SbBiSeTe₂ (R3m, no. 160) | PBE+D3(BJ) (remark: doubtful: the gap is so narrow that the bands may be crossed or inverted) | calculated minimum direct energy gap 0.134 eV
diamond (C), neutral C self-interstitial, 32-atom cell | DFT-PBE | calculated width of the largest electronic gap close to EF 0.894 eV | calculated HOMO-LUMO gap 0.829 eV [experiment: undoped C (diamond, Fd-3m): band gap 5.4 eV (300 K)]
Mg₂TiSiO₆ (R3, no. 146), neutral vacant Mg site (site 2 of 2), 40-atom cell | DFT-PBE | total spin moment per cell 2 μB | largest on-site spin moment 0.167 μB
Ge₂SSe (Pmc2₁, no. 26), two-dimensional crystal, 3 layers | DFT-r2SCAN | calculated minimum direct energy gap 1.343 eV [experiment: bulk Ge2SSe (alloy, Pnma): smallest direct gap 1.38 eV (polarised absorption and photoreflectance)]
MnSnH3 (Cmcm), sheet, 1 layer | PBE+D3(BJ) | work function Φ 4.40 eV
WGeSi (I4mm), (100) surface, 4.9 Å film | PET-OMat-S (machine-learned potential) | surface energy 2.00 J m-2
HfNi₄As₂, thin film exposing the (001) face, about 8 Å thick (on the ordered crystal's own axes), with Co for the outermost Ni | DFT-PBE | work function Φ 4.57 eV
δ-GaSe (P63mc), sheet, 3 layers | DFT (LDA) | IP 5.53 eV [experiment: GaSe (P-6m2): ionisation energy 5.4 eV (ultraviolet photoemission in ultrahigh vacuum)]
MoSeTe (Cm, no. 8), two-dimensional crystal, 1 layer | PBE+D3(BJ) (remark: doubtful) | electron affinity χ 3.38 eV
Eu₃Zn₆AsP₅ (P31m, no. 157) | MACE-MPA-0 (machine-learned potential) | volume 20.2 Å^3/atom
BN (P-6m2, no. 187), two-dimensional crystal, 4 layers | LDA (VWN) | calculated band-gap energy 4.17 eV [experiment: BN (P-6m2): optical gap 5.83 eV (film, 1 layer, UV-vis absorption)]
CdZnSe₂(11-20) surface (R3m, no. 160), 4.1 Å film | DFT (LDA) | mean distance to the closest neighbouring atom 2.395 Å | slab thickness between the outermost nuclei 2.683 Å | minimum nearest-neighbour distance 2.338 Å